DFT results

- NaCl-type YbAs: r2SCAN+D3 (remark: in its own antiferromagnetic order) magnetic moment per atom 0.0 μ_B/atom
- CdI2-type TiCl$_2$ [P-3m1]: DFT (r2SCAN) (remark: in its own antiferromagnetic order) magnetic moment per atom 0.0 μ_B/atom
- Ce3Ga3Ge2O10S3 [P-62c]: revPBE+D3 magnetic moment per atom 0.1 μ_B/atom
- cubic Fe$_3$Si [Fm-3m]: HSE06+D3 (remark: in its own antiferromagnetic order) magnetic moment per atom 0.0 μ_B/atom; vs experiment: saturation moment per atom 1.2 μB (DO3, extrapolated to 0 K)
- L21 InMnNi$_2$: vdW-DF2 magnetic moment per atom 1.1 μ_B/atom; vs experiment: saturation moment per atom 1.11 μB (L2_1)
- tetrahedrite Cu$_{12}$Sb$_4$S$_{13}$: revPBE+D3 magnetic moment per atom 0.0 μ_B/atom
- alpha-FeBiO$_3$: HSEsol (remark: in its own antiferromagnetic order) magnetic moment per atom 0.0 μ_B/atom; vs experiment: FeBiO3 (perovskite): saturation moment per atom 0.01 μB (in a saturating field, 5 K, weak ferromagnetism of canted antiferromagnet, epitaxial film, SQUID magnetometry)
- Cr$_2$GeC MAX phase [P6$_3$/mmc]: DFT-PBE (remark: in its own antiferromagnetic order) magnetic moment per atom 0.0 μ_B/atom
- A15 IrNb$_3$: DFT (LDA) magnetic moment per atom 0.0 μ_B/atom
- monoclinic MnPS$_3$ [C2/m]: BLYP (remark: it relaxed far from the starting structure; in its own antiferromagnetic order) magnetic moment per atom 0.0 μ_B/atom
- spinel MnFe2O4 [Fd-3m]: AM05 magnetic moment per atom 0.7 μ_B/atom; vs experiment: saturation moment per atom 0.714 μB (spinel, 0 K)
- hexagonal AuEuSb [P6$_3$/mmc]: revPBE+D3 magnetic moment per atom 2.3 μ_B/atom; vs experiment: saturation moment per atom 2.28 μB (single crystal, in a saturating field, along c, Isothermal magnetization at 2 K)
- hexagonal Sn$_3$Sc$_5$ [P6$_3$/mcm]: rev-vdW-DF2 magnetic moment per atom 0.0 μ_B/atom
- hexagonal TaPbSe$_2$ [P-6m2]: DFT-PBEsol magnetic moment per atom 0.0 μ_B/atom
- tetragonal SnFeRh$_2$ [I4/mmm]: r2SCANh magnetic moment per atom 1.1 μ_B/atom; vs experiment: saturation moment per atom 0.76 μB (tetragonally distorted Heusler, from low-field study)
- beta-FeSe [P4/nmm]: r2SCAN+D4 (remark: in its own antiferromagnetic order) magnetic moment per atom 0.0 μ_B/atom
- β-Nb$_3$Br$_8$: rev-vdW-DF2 magnetic moment per atom 0.0 μ_B/atom
- CaCu5-type Ni$_5$La: r2SCANh magnetic moment per atom 0.4 μ_B/atom
- full-Heusler VRu$_2$Si: B3LYP (remark: in its own antiferromagnetic order) magnetic moment per atom 0.0 μ_B/atom
- cubic Co$_2$Sc [Fd-3m]: DFT-PBEsol magnetic moment per atom 0.0 μ_B/atom
- orthorhombic GaY [Cmcm]: PBE+D3 magnetic moment per atom 0.0 μ_B/atom
- A15 Nb3Ge [Pm-3n]: PBE+D3 magnetic moment per atom 0.0 μ_B/atom
- monoclinic WNiO$_4$ [P2/c]: r2SCAN+D3 (remark: in its own antiferromagnetic order) magnetic moment per atom 0.0 μ_B/atom
- BaMn2P2 [I4/mmm]: revTPSS (remark: in its own antiferromagnetic order) magnetic moment per atom 0.0 μ_B/atom
- monoclinic EuPO$_4$: LAK magnetic moment per atom 1.0 μ_B/atom
- tetragonal CoZr$_2$ [I4/mcm]: rev-vdW-DF2 magnetic moment per atom 0.0 μ_B/atom
- half-Heusler BiPdGd: HSE06+D3 (remark: in its own antiferromagnetic order) magnetic moment per atom 0.0 μ_B/atom
- monoclinic CuF$_2$: r2SCAN+D4 (remark: in its own antiferromagnetic order) magnetic moment per atom 0.0 μ_B/atom
- orthorhombic ScGdS$_3$ [Pnma]: revPBE (remark: in its own antiferromagnetic order) magnetic moment per atom 0.0 μ_B/atom
- fluorite UO$_2$: r2SCAN+U (remark: in its own antiferromagnetic order) magnetic moment per atom 0.0 μ_B/atom
- L21 AlZrNi$_2$: DFT-PBEsol magnetic moment per atom 0.0 μ_B/atom
- terbium iron garnet (Fe$_5$Tb$_3$O$_{12}$): DFT-PBE (remark: 4f moments left out) magnetic moment per atom 0.2 μ_B/atom; vs experiment: saturation moment per atom 0.91 μB (garnet, saturation moment at 0 K)